Computed values

compound	symmetry	case	functional	remark	result	measured
NbMo2	P-3m1	neutral antisite Mo on the Nb sublattice, 27-atom simulation cell	GGA-PBEsol	-	density of states within about 0.4 eV of the Fermi energy 0.561 states/eV per atom	-
Sn2Ge7Si	Cm	neutral Li in an interstitial position, 30-atom simulation cell	GGA-PBE	-	maximum displacement of a host atom from its unrelaxed position 0.109 Å	-
baddeleyite-type TiO2 (001)	-	5.0 Å slab	GGA-PBE	-	electron affinity 4.65 eV	TiO2 (phase not stated): electron affinity 4 eV
GeHf3O8	C2	neutral missing O atom (site 4 of 4), 24-atom supercell, referenced to the pure elements	GGA-PBE	doubtful	formation enthalpy 4.22 eV	-
β-ThNi2P2 (100)	-	8.1 Å slab	r²SCAN	-	surface energy γ 1.23 J m-2	-
BaCuO2	Cmcm	(001) surface, 8.0 Å film	r²SCAN	-	ionization potential 3.67 eV	-
Cs2Ga2Br3Cl3 (110)	Fmm2	7.5 Å slab	MACE-MPA-0 (machine-learned potential)	-	surface energy γ 0.03 J m-2	-
Mg4S3Te	Pm	Bi-for-Te substitution (site 2 of 2), 1/4 substitution	GGA-PBEsol	doubtful	M_tot per cell 0.333 Bohr magnetons; largest atomic spin magnetic moment 0.078 Bohr magnetons	-
Si5C3Ge2 (100)	C2	3.8 Å slab	RPBE	-	work function Φ 4.75 eV	-
InGa3P4	R3m	Hg-for-Ga substitution (site 3 of 3), +3% biaxial strain in the (0001) plane (cubic {111}), 1 in 12 substituted	GGA-PBEsol	-	unit-cell parameter a 4.036 Å; cell length c 38.15 Å; doped-site bond distance d_avg, averaged over the 4 nearest neighbours 2.524 Å; change in cell volume per atom 0.392 %	-
Ge3Si	Cm	neutral missing Si atom (site 3 of 3), silicon-rich, 36 atoms/cell	r²SCAN+rVV10	doubtful: it includes the strain energy of another functional's geometry	formation enthalpy 3.34 eV	-
K4CdAsP	R3m	-	LDA	-	directional harmonic mean hole mass ⟨1/mh*⟩⁻¹ 1.932 m₀	-
In2TeSe	Pmn21	neutral missing In atom (site 1 of 4), 32-atom supercell, referenced to the pure elements	rev-vdW-DF2	doubtful	formation enthalpy 1.75 eV	-
HfTiRuCu (110)	P4mm	6.6 Å slab	SevenNet-l3i5 (machine-learned potential)	-	surface energy γ 1.50 J m-2	-
cinnabar HgTe	-	Ag-for-Hg substitution, 1/12 substitution	GGA-PBE	-	unit-cell parameter a 4.683 Å; cell length c 10.35 Å; doped-site bond distance d_avg, averaged over the 2 nearest neighbours 2.759 Å; change in cell volume per atom -3.929 %	-
Tl2O	R-3m	-	optB86b-vdW	-	theoretical bandgap 0.41 eV	-
Sb2Te3	-	neutral antisite Sb on the Te sublattice (3-fold site) in a sheet, 45-atom simulation cell, biaxially strained in-plane by -2%	GGA-PBE	-	thickness between the outermost atoms 7.766 Å; average displacement of first-nearest-neighbor atoms away from the defect site -0.169 Å; maximum displacement of a host atom from its unrelaxed position 0.174 Å	-
MoGe2 (010)	Pnma	6.9 Å slab	GGA-PBE	-	surface energy γ 1.72 J m-2	-
Pb3ZrTi2O9	P4mm	neutral missing Pb atom (site 3 of 3), 30-atom supercell, referenced to the pure elements	vdW-DF-cx	doubtful: it includes the strain energy of another functional's geometry	formation enthalpy 5.60 eV	-
Sn2S3Se	P3m1	I-for-Se substitution, 1/4 substitution	PET-OMat-S (machine-learned potential)	doubtful: it includes the strain energy of another functional's geometry	substitutional energy 0.08 eV	-
HfTaNbC3	P3m1	neutral Ta-on-Hf antisite, 24-atom cell	GGA-PBEsol	-	density of states within about 0.4 eV of the Fermi energy 0.311 states/eV per atom	-
Ni2GeSi (010)	P21/m	5.1 Å slab	PW91	-	work function Φ 4.33 eV	-
In2Ga4As3P3	Cm	-	LDA	doubtful: it includes the strain energy of another functional's geometry	heat of formation -0.28 eV/atom	-
AlB3N2P2	P21/m	-	GFN1-xTB (tight binding)	-	theoretical bandgap 0.40 eV	-
CdI2-type SnSe2	-	free-standing 2D crystal, 2L	HSEsol	-	theoretical bandgap 1.26 eV	bulk SnSe2 (1T layered hexagonal (trigonal), P-3m1): band gap 1.21 eV (77.6 K, scanning tunneling spectroscopy)
Mo2Se2TeS	-	sheet	GGA-PBE	-	alloy formation energy referenced to the corresponding MoSeTe and MoSeS sheets 24.71 meV atom⁻¹	-
CuGaI3Br	Cm	-	LDA	-	theoretical bandgap 0.00 eV	-
Cu3Al4 (100)	C2/m	17.4 Å slab	GGA-PBE	-	mean nearest-neighbour distance 2.585 Å; slab thickness d between the centres of the outermost atoms 16.76 Å; minimum distance between any two atoms 2.517 Å	-
TaNbCo6	Amm2	-	WC	doubtful: the average over energy may be far from the value at the Fermi level itself, and can even change the other way	density of states within about 0.4 eV of the Fermi energy 1.118 states/eV per atom	-
InGaAl2O6	R32	-	SevenNet-0 (machine-learned potential)	-	C44 65.85 GPa; maximum zone-centre vibrational frequency of the computational cell 683.0 cm^-1; polycrystalline Poisson's ratio ν (Hill average) 0.332; polycrystalline longitudinal sound velocity 7.382 km s⁻¹; shear sound speed (polycrystalline) 3.706 km s⁻¹; elastic Debye temperature θD 570.7 K	-
Lu2AlGaO6	R3	-	GGA-PBE	-	V/N 11.5 Å3/atom	-
Fe2CoNiB4	Pm	Mn-for-Fe substitution (site 1 of 2), 1/8 substitution	GGA-PBE	-	density of states within about 0.4 eV of the Fermi energy 0.561 states/eV per atom; spin polarization near the Fermi level -35.39 %; M_tot per cell 6.562 Bohr magnetons; largest atomic spin magnetic moment 1.309 Bohr magnetons	-